DFT results

We ran LAK on orthorhombic WTe2 (space group Pmn21) (remark: without LO-TO splitting) and found that its highest-frequency Γ mode without LO–TO splitting is 235 cm⁻¹. We ran HSE06+D3 on SrBi2Nb2O9 (space group Cmc21) (remark: without LO-TO splitting) and found that its highest-frequency Γ mode without LO–TO splitting is 928 cm⁻¹. We ran optB88-vdW on wolframite-type WNiO4 (remark: without LO-TO splitting) and found that its highest-frequency Γ mode without LO–TO splitting is 822 cm⁻¹. As measured, it has a highest zone-centre phonon of 887 cm⁻¹ (powder, Raman scattering). We ran vdW-DF2 on AlNb2C MAX phase (space group P63/mmc) (remark: without LO-TO splitting) and found that its highest-frequency Γ mode without LO–TO splitting is 573 cm⁻¹.